Calculated properties

According to r2SCAN, KNaCoF4 (Fmm2) (remark: doubtful: the cell isn't fully relaxed) has a net magnetic moment of 0.00 μB per atom.

According to r2SCAN, the lanthanum silver selenide LaAgSe₂ (No. 19) has a volume of 27.8 Å³ per atom.

According to HSE06, an atomically thin sheet of MoSSe (remark: doubtful: the step to a band edge, which was taken from another method's bands, may not hold here) has a calculated band gap of 0.00 eV.

At the GW (G₀W₀@PBE) level, perovskite potassium zinc fluoride (No. 221) (-1% axial strain in the [001] direction) shows a calculated smallest direct gap of 8.942 eV.

According to PET-MAD-S 1.6 (machine-learned potential), ordered Sn₀.₅Ge₀.₂₅Si₀.₂₅ (No. 25) has a bulk modulus of 54 GPa.

According to PBE+D3(BJ), copper(I) bromide-IV (No. 129) has a formation energy of -0.32 eV per atom. When CuBr (F-43m) is measured, the formation enthalpy is -104.6 kJ/mol, or -0.5421 eV/atom (298 K).

According to PBE, the zinc tin lead oxide ZnSnPb₂O₄ (No. 107) (remark: doubtful) has a mean electron effective mass of 0.48 electron masses.

According to HSE06@PBE, GaBO₂S (No. 46) has a calculated smallest direct gap of 3.385 eV.

At the HSE06@PBE level, the yttrium indium aluminum oxide YInAl₂O₆ (No. 155) (at the lattice parameters of LaYAl₂O₆) shows a calculated band gap of 3.70 eV.

According to PBE, ordered Sc₀.₅Al₀.₅N (No. 156) (remark: without LO-TO splitting) has a highest zone-center phonon frequency of 657 cm⁻¹.

At the PBE level, chromium arsenate (No. 82) shows a density of 3.015 g/cm³, a lattice constant a of 5.672 Å, a lattice constant c of 6.536 Å and a mean distance from the Cr site to its 4 nearest neighbours of 1.877 Å.

At the HSE06@PBE level, α-quartz silica (No. 152) (+2.4% biaxial strain parallel to (0001)) shows a calculated smallest direct gap of 7.857 eV. When unstrained SiO2 (P42/mnm) is measured, the optical gap is 8.75 eV (single crystal, 290 K, optical absorption threshold).